Computed values

KAlS2 in C2/c, no spin / DFT (PBE) / volume 28.2 Å3/atom
monoclinic LiBiO₂ in C2/c, No. 15 / HSE06 hybrid DFT / volume 19.0 Å3/atom; vs measured: LiBiO2 (Ibam): volume 14.51 Å³/atom (diffraction)
tetragonal GdOF (gadolinium oxyfluoride) in I4/m, No. 87 / r2SCAN meta-GGA / volume 20.9 Å3/atom
tetragonal Mn₂AsCl in P4mm, No. 99 / r2SCAN+U+rVV10 / volume 21.5 Å3/atom
tetragonal FeNiBe₂ in P4/mmm, No. 123 / r2SCAN meta-GGA / volume 9.1 Å3/atom
orthorhombic Lu₂Se₃ (lutetium(III) selenide) in Pnma, No. 62 / r2SCAN+rVV10 / volume 24.3 Å3/atom
tetragonal Na₃BN₂ in P4₂/mnm, No. 136 / r2SCAN meta-GGA / volume 13.8 Å3/atom; vs measured: Na3BN2 (P21/c): volume 13.87 Å³/atom (diffraction)
triclinic Cr₃O₅ in P1̄, No. 2 / r2SCAN+U / volume 9.8 Å3/atom
Ba4Zr3S10 in I4/mmm / r2SCAN+rVV10 / volume 26.2 Å3/atom
monoclinic Cu₄SiAs₂P₆ in C2/c, No. 15 / HSE06 hybrid DFT / volume 17.3 Å3/atom
cubic LiRh in Pm3̄m, No. 221 / r2SCAN meta-GGA / volume 12.1 Å3/atom
orthorhombic UIrGe₂ in Immm, No. 71 / DFT (PBE) / volume 19.2 Å3/atom